First-principles data

According to HSE06, Ga$_{2}$AlP$_{3}$ [P3m1] has a calculated E$_{g}$ of 2.27 eV. According to rVV10, SrPbCu2O2S2 [P3m1] has a minimum optical phonon frequency ω$_{min}$ at the Γ point (imaginary modes negative) of 39.80 cm⁻¹. At the r²SCAN+D4 level, ZnIn2Se4 [R3m] shows an E$_{form}$ of -0.68 eV/atom. At the PET-OMAD-S (machine-learned potential) level, TaNbPt$_{3}$ [Cmcm] shows an atomic volume of 15.7 A^3/atom. At the r2SCAN level, AuMnS$_{2}$ [R-3m] (remark: doubtful: it relaxed to a cell whose proportions differ from the given one's by over 8%) shows a longitudinal acoustic velocity (polycrystalline average) of 3.712 km/s, a polycrystalline transverse sound velocity of 1.451 km/s and an elastic Debye temperature θ$_{D}$ of 180.2 K. At the LDA+U level, MgMoO4 [C2/c] shows a calculated E$_{g}$ of 3.24 eV. In the lab, MgMoO4 (C2/m) shows a band gap of 4.97 eV (single crystal, optical absorption edge). According to BEEF-vdW, Ti$_{5}$Pd [Cmmm] (+3% strain along [100], no Poisson relaxation) has an electronic density of states near the Fermi level (within about 0.2 eV) of 1.607 states/eV per atom, a strain-induced change in total energy of 7.213 meV/atom and a uniaxial normal stress (compression negative) of 4.934 GPa. According to PBEsol, SrZn$_{2}$O$_{3}$ [Immm] has an effective mass of electrons of 0.26 m₀. According to PBEsol, ordered Cd$_{0.25}$Hg$_{0.5}$Mg$_{0.25}$S$_{0.25}$Se$_{0.75}$ [Pm] has a G$_{H}$ of 14.49 GPa, a Young's modulus (Voigt–Reuss–Hill average) of 39.74 GPa, a highest zone-center phonon frequency of the computed cell of 323.3 cm⁻¹, an E$_{mix}$ (ref. Cd$_{3}$MgSSe$_{3}$ and Hg$_{3}$MgSSe$_{3}$, both Pm) of 5.013 meV/atom, a VRH Poisson's ratio of 0.371 and a longitudinal acoustic velocity (polycrystalline average) of 3.381 km/s. According to PBEsol, ordered Sn$_{0.375}$Si$_{0.125}$Ge$_{0.5}$ [Amm2] (remark: without LO-TO splitting) has a highest Γ-point phonon frequency of 332 cm⁻¹. According to HSE06, TlAsSe2 [#160] (on the lattice of TlAsTe2) has a minimum optical phonon frequency ω$_{min}$ at the Γ point (imaginary modes negative) of -97.51 cm⁻¹. According to r2SCAN, SrMgO$_{2}$ [P4/mmm] has an E$_{form}$ of -2.58 eV/atom.